Computed values

| crystal | symmetry | case | expt. | method | computed bandgap energy [eV] |
|---|---|---|---|---|---|
| La3Bi7 | - | film with its surfaces parallel to the (010) planes, roughly 13 Å in thickness, outermost Bi sites occupied by Sb | - | HSE06 | 0.00 |
| Ba3LaAg4 | P4/mmm, tetragonal | (110)-oriented surface, film 8.3 angstroms in thickness | - | HISS | 0.00 |
| Y2CuSe | Cmcm | (100) surface, 15.4 Å film | - | r2SCAN | 0.00 |
| CoNi3Cu2 | P3m1 | (11-20) surface, 7.4 Å film | - | HISS | 0.00 |
| Ti4VGe3 | I4/mcm, tetragonal | (101)-oriented surface, film 4.4 angstroms in thickness | - | LDA | 0.00 |
| YIrGe | Pnma, orthorhombic | - | - | r2SCAN+SOC | 0.00 |
| SrCuO2 | Cmcm | (100) surface, 5.4 Å film | bulk SrCuO2 (Cmcm): band gap 1.42 eV (single crystal, 300 K, polarized absorption) | HSE06 | 0.00 |
| In2Ga3As2Sb3 | Imm2 | (100) surface, 4.3 Å film | - | HSE06 | 1.20 |
| Ag3BrI2 | Imm2, orthorhombic | (010)-oriented surface, film 13.5 angstroms in thickness | - | HSE06 | 2.66 |
| Rh2In2Sn | P-3m1, trigonal | (10-10)-oriented surface, film 7.7 angstroms in thickness | - | HSE06 | 0.00 |
| Y8ZnAl2 | C2/m, monoclinic | - | - | HSE06 | 0.00 |
| BaAu2InSn | I-4m2, tetragonal | - | - | r2SCAN | 0.00 |